Calculated properties

Formula; Space group; System; Theory; Remark; Result; observed
ordered Ti₃Mo₀.₅W₁.₅Rh; I4mm; -; PBEsol; -; "N(E) within ~0.4 eV of EF 0.960 states/eV per atom; ΔE_mix vs. P4/mmm Ti₃Mo₂Rh and P4/mmm Ti₃W₂Rh 0.695 meV atom⁻¹"; -
AlNaAsO₄F; C2/c; -; HSE06; -; volume per atom 11.2 Å³ per atom; volume = 10.93 Å³/atom (diffraction)
zinc(II) oxalate (ZnC₂O₄); P2₁/c; substitutional Ag on the Zn site, 1/4 substitution; DD-r²SCANH; doubtful; calculated maximum gap around the Fermi energy 3.807 eV; -
silver tetraiodocadmate (Ag₂CdI₄); I4̄2m; -; r2SCAN; -; mh* (harmonic average over directions) 0.620 m_0; -
BeRbF₃; P2₁2₁2₁; (001) slab, 12.5-Å-thick slab; LDA; doubtful: it includes the strain energy of another functional's geometry; specific surface energy 0.37 J/m²; -
MoTi₂; I4/mmm; (001) slab, 18.9-Å-thick slab; TM; -; N(E) within ~0.2 eV of EF 1.613 states/eV per atom; -
stannite HgCu₂SiTe₄; -; substitutional Mo on the Cu site, 1/8 substitution; r2SCAN; -; "lattice constant a 6.207 Å; c-axis length 11.83 Å; avg. dopant–NN distance (4 neighbors) 2.618 Å; relative change in volume per atom 1.694 %"; -
Hg₄Ni; Im3̄m; neutral Ni vacancy, 25 atoms per supercell; HSE06; -; N(E) within ~0.4 eV of EF 0.304 states/eV per atom; -
anti-Ruddlesden–Popper Bi₂Ca₄O; -; -; PBEsol; -; electron effective mass m* 0.20 m_0; -
AlZrSr₂O₆; Fm3̄m; substitutional Sn on the Zr site, 1/4 substitution; r2SCAN; -; "lattice constant a 7.915 Å; avg. dopant–NN distance (6 neighbors) 2.039 Å; relative change in volume per atom -0.628 %"; -
zinc tungsten oxide (ZnWO₄); P2/c; substitutional Re on the W site, 1/4 substitution; r²SCAN+D3(BJ)-ATM; -; net spin magnetic moment per cell 1 Bohr magnetons; -
CuYSi; P6₃/mmc; (112̄0) slab, 6.1-Å-thick slab; r2SCAN; -; specific surface energy 1.80 J/m²; -
ZnCd₅S₄Te₂; Pmm2; -; vdW-DF; -; formation energy from the elements -0.71 eV per atom; -
Pb₇S₃Se₃Te; P1; neutral Te-on-Se antisite defect (site 3 of 3), 28-atom supercell, referenced to the pure elements; r2SCAN; -; formation enthalpy 0.55 eV; -
CoRu₃Y₂Si₄; P4̄m2; substitutional Fe on the Co site, 1/4 substitution; r2SCAN; -; N(E) within ~0.4 eV of EF 0.471 states/eV per atom; -
Pd8Sn3; C2/m; -; PET-OMat-S (machine-learned potential); -; volume per atom 16.7 Å³ per atom; -